Simulation summary

formula & space group & case & theory & remark & result & experimental value \\
\hline
O$_{3}$SnZn & No. 72 & - & DFT (PBE) & - & electron effective mass m* 0.29 m0 & - \\
BInLa$_{3}$ & No. 221 & - & DFT (PBE) & - & volumetric mass density 5.928 g/cc; average distance from each atom to its closest neighbor 2.889 Å; lattice parameter a 5.336 Å; average distance from the B site to its 6 nearest neighbors 2.668 Å & - \\
WSe3 & P21/c & - & DFT (PBE) & - & calculated band-gap energy 0.6 eV & - \\
Sc4In3N7 & R-3m & R-3m order with 43% unlike pairs & DFT (PBE) & - & enthalpy of formation -0.9 eV per atom & - \\
rhombohedral Ni$_{3}$S$_{2}$ & - & -2.4% uniaxial strain along [11-20], other dimensions held & DFT (PBEsol) & - & calculated band-gap energy 0.0 eV & unstrained Ni3S2 (R32): band gap 0 eV (a metal, no gap) \\
AuBr & P42/ncm & +0.8% biaxial strain in the (001) plane & SevenNet-0+D3(BJ) (machine-learned potential) & - & strain energy per atom 0.360 meV atom⁻¹; average in-plane normal stress (+ tensile, − compressive) 0.255 GPa & - \\
O$_{2}$PbSn & No. 99 & -4.5% biaxial strain in the (001) plane & PBE+D3(BJ) & - & strain energy per atom 38.47 meV atom⁻¹; average in-plane normal stress (+ tensile, − compressive) -7.624 GPa & - \\
CuPb$_{3}$Zr$_{5}$ & No. 193 & -0.5% biaxial strain in the (0001) plane & EAM (force field) & doubtful: it relaxed to a cell whose proportions differ from the given one's by over 8% & V/N 26 Å3/atom & - \\
MoS$_{4}$W & - & sheet, +0.75% biaxial strain in its plane & DFT (LDA) & - & wavenumber of the lowest-lying optical phonon at the Brillouin zone centre (negative if imaginary) 143.6 1/cm & - \\
fluoroperovskite CaCsF$_{3}$ & - & - & DFT (PBE) & - & volumetric mass density 3.966 g/cc; average distance from each atom to its closest neighbor 2.482 Å; lattice parameter a 4.583 Å; average distance from the Ca site to its 6 nearest neighbors 2.292 Å & a = 4.52 Å (perovskite) \\
Fe & No. 139 & +0.8% biaxial strain in the (001) plane & DFT (LDA) & - & mean density of states in a window of roughly ±0.4 eV centred on E$_{F}$ 1.487 states/eV per atom; largest local magnetic moment (spin contribution) 1.240 μ_B & unstrained Fe (γ (fcc)): ordered moment 0.7 μB (for Fe, precipitates in fcc copper, 1.5-4.6 K, neutron diffraction) \\
α-CsI$_{3}$Sn & No. 221 & - & SevenNet-0 (machine-learned potential) & - & enthalpy of formation -1.1 eV per atom & - \\
GeReSe$_{4}$ & No. 156 & at 0.5 GPa & rev-vdW-DF2 & - & net magnetization 0.1 μB per atom & - \\
Co$_{6}$Dy$_{3}$Sn$_{5}$ & No. 71 & - & DFT (PBE) & - & enthalpy of formation -0.3 eV per atom & - \\
ScLuO3 & P3m1 & - & DFT (PBE) & - & lattice parameter a 3.484 Å; unit-cell edge length c 5.715 Å; volumetric mass density 7.404 g/cc; average distance from each atom to its closest neighbor 2.159 Å; shortest Sc nearest-neighbour distance 2.058 Å; longest Sc–neighbour distance in the first coordination sphere 2.128 Å & - \\
Cd$_{3}$Mn & No. 123 & - & DFT (PBE) & - & V/N 20 Å3/atom & - \\